Benchmark for NdPdSb2 (P4/nmm)

Volume: calculated: r2SCAN meta-GGA 24.91 Å³/atom; r2SCAN+rVV10 24.59 Å³/atom | expt.: 23.91 Å³/atom (diffraction)
Lattice constant c: calculated: DFT (PBEsol) 9.797 Å | expt.: 9.703 Å (diffraction)
Lattice constant a: calculated: DFT (PBEsol) 4.386 Å | expt.: 4.44 Å (diffraction)